DFT results

Crystal; Space group; Case; Functional; Remark; Result; experiment
Zr4C3N(11-20); No. 166; 6.6-Å-thick slab; DFT (LDA); doubtful: it includes the strain energy of another functional's geometry; surface energy σ 3.43 J/m^2; -
4H-SiC(10-10); No. 186; 8.0 Å slab, dangling bonds saturated with H; DFT (PBEsol); -; ionization potential 5.00 eV; -
Sb2Se2Te; No. 160; +3% biaxial strain in the (0001) plane; r2SCAN+rVV10; -; "calculated widest gap in the density of states around E_F 0.285 eV; calculated HOMO-LUMO energy gap ΔE_HL 0.285 eV"; -
ordered Cs0.5Rb0.5O(1 0 0); No. 44; 10.5-Å-thick slab; SevenNet-0 (machine-learned potential); -; surface energy σ 0.30 J/m^2; -
WC-type MoN; P-6m2; -; DFT (PBEsol); -; "near-Fermi-level density of states (DOS, window half-width ≈ 0.2 eV) 0.554 states/eV per atom; mean carrier speed at the Fermi energy 6.191 10⁵ m/s"; -
AgCuAl3; No. 156; -; MACE-MPA-0 (machine-learned potential); -; bulk modulus B_0 82 GPa; -
LuNi2 Laves phase; No. 227; Sc replacing Lu (ScLu), 25% Sc substitution; DFT (PBE); -; near-Fermi-level density of states (DOS, window half-width ≈ 0.4 eV) 0.769 states/eV per atom; -
4H-Ag; -; -; DFT (PBEsol); -; "cell length a 2.853 angstrom; lattice constant c 9.442 angstrom"; a = 2.886, c = 10 Å (diffraction)